How well do first-principles methods describe C4H18B2P2 (P21/c)?

Volume. Calculations give 9.13 Å³/atom with r²SCAN+rVV10. Experiment gives 9.72 Å³/atom (diffraction).